With PBE, we obtain for W2N [P-31m] (+2% biaxial strain in the (0001) plane, other dimensions held) (remark: doubtful) an average DOS within approximately ±0.2 eV of the Fermi level of 0.499 states/eV per atom.
With r2SCAN+rVV10, we obtain for rhombohedral PbSiP2 [R3m] a me* of 0.33 m_e.
Calculations on monoclinic ordered PtGe0.25Si0.75 [Pm] with SCAN (remark: doubtful: it includes the strain energy of another functional's geometry) yield an E_form of -0.8 eV/atom.
Calculations on InPO4 [Pnma] with PBE0@PBE yield a theoretical electronic band gap of 5.6 eV. When InPO4 (Cmcm) is measured, the band gap is 3.8 eV.
With LAK, we obtain for In3GaP4 [R3m] a me* of 0.15 m_e.
With r2SCAN, we obtain for SiSn [P63/mmc] an average DOS within approximately ±0.2 eV of the Fermi level of 0.474 states/eV per atom, a mean carrier speed at the Fermi energy of 10.52 10⁵ m/s and an energy difference ΔE with respect to the P3m1 phase of 323.8 meV/atom.
With SevenNet-0 (machine-learned potential), we obtain for tetragonal ordered Hf0.5Zr0.5N [P4/mmm] (pressure: 6 GPa) an atomic volume of 12 Å³/atom.
With LDA, we obtain for hexagonal MoSSe [P-6m2] an atomic volume of 18 Å³/atom.
Calculations on hexagonal SrCuSb [P63/mmc] (uniaxial strain ∥ [0001]: -1%) with r2SCAN (remark: doubtful: the gap is so narrow that the bands may be crossed or inverted) yield a theoretical minimum direct band gap of 0.830 eV.
Calculations on tetragonal CdSnO2 [P4mm] (pressure: 3 GPa) with HSE06@PBE yield a theoretical minimum direct band gap of 1.411 eV.
Calculations on a freestanding sheet of BN (biaxial in-plane strain ε = +0.75%) with r2SCAN yield an E_vac − E_VBM of 6.1 eV.
Calculations on orthorhombic CeSi [Pnma] (uniaxial strain ∥ [010]: -2%) with PBE yield a distance from Ce to its farthest first-shell neighbor of 3.228 Å and an average transverse strain of 0.525 %.
With rSCAN, we obtain for cubic ScPdSb [F-43m] (lattice fixed to that of ScNiSb) a theoretical electronic band gap of 0.4 eV. Measurements on unstrained ScPdSb (F-43m) find a band gap of 0.23 eV.
With rev-vdW-DF2, we obtain for Sn2Ge2Se3Te [Pm] (+1.5% biaxial strain in the (001) plane, other dimensions held) an average nearest-neighbour interatomic distance of 2.691 Å, a shortest Ge–neighbor distance in the first coordination shell of 2.587 Å and a distance from Ge to its farthest first-shell neighbor of 2.828 Å.
Calculations on tetragonal Ti2Pd3AlBr2 [I-4m2] (lattice fixed to that of Ti2Pd3AlI2) with PBE+D3(BJ) yield an average nearest-neighbour interatomic distance of 2.682 Å and an average distance from the Br site to its 4 nearest neighbors of 2.817 Å.
Calculations on SnPt2S6 [P-31m] with PBE+D3(BJ) yield a unit-cell parameter a of 6.205 Å, a lattice parameter c of 5.448 Å, a calculated density of 6.410 g/cc, an average nearest-neighbour interatomic distance of 2.415 Å, a shortest Sn–neighbor distance in the first coordination shell of 2.558 Å and a distance from Sn to its farthest first-shell neighbor of 2.558 Å.
With rev-vdW-DF2, we obtain for PbSiCSn [Pmm2] an average DOS within approximately ±0.2 eV of the Fermi level of 0.271 states/eV per atom and a mean carrier speed at the Fermi energy of 8.809 10⁵ m/s.
Calculations on SrAl2TiO6 [P4/mmm] with LDA yield a harmonic average of the effective mass of holes over crystal directions of 0.608 m_e.
With HSE06@PBE, we obtain for beta-BiI (+3.6% biaxial strain in (100), no Poisson relaxation) a theoretical minimum direct band gap of 0.859 eV. When BiI (C2/m) is measured, the band gap is 0.14 eV (ARPES on cleaved).
Calculations on cubic BaPbLaPO6 [F-43m] with HSE06@PBE yield a theoretical electronic band gap of 4.5 eV.
With r2SCAN, we obtain for rhombohedral ordered Cd0.5Zn0.5S0.5Se0.5 [R3m] (remark: without LO-TO splitting) a highest Γ-point phonon frequency of 277 cm^-1.
With revTPSS, we obtain for rhombohedral Mg2ZrGeO6 [R3] (remark: doubtful: it includes the strain energy of another functional's geometry) an E_form of -2.6 eV/atom.
Calculations on rhombohedral AlCdInO4 [R3m] with LDA yield a calculated density of 6.317 g/cc, an average nearest-neighbour interatomic distance of 1.980 Å, a unit-cell parameter a of 3.290 Å, a lattice parameter c of 26.77 Å and an average distance from the Al site to its 5 nearest neighbors of 1.882 Å.
Calculations on trigonal ordered MoS1.5Se0.5 [P3m1] with LDA yield a me* of 0.67 m_e.